First-principles data

D019 WIr$_{3}$ (space group P6$_{3}$/mmc, No. 194) by DFT-r2SCAN -> unit cell dimension a 5.510 Å, unit-cell edge length c 4.395 Å; vs experiment: a = 5.496, c = 4.39 Å (diffraction)
Mo1 P4 Ta2 W1 (space group P-6m2), (11-20) surface, thickness t = 8.1 Å by r2SCAN+rVV10 -> surface energy 2.87 J/m^2
LaVO$_{4}$ (lanthanum vanadate) (space group I4$_{1}$/a, No. 88), chlorine substituting for oxygen, 12.5% Cl substitution by DFT-PBEsol -> net spin magnetisation per cell 1 Bohr magnetons, highest spin moment of any atom 0.655 Bohr magnetons
MgSc2Ni (space group P4/mmm), Pb substituting for Mg, 1 in 8 by r2SCAN+SOC -> density of states within about 0.4 eV of the Fermi energy 0.684 states/eV per atom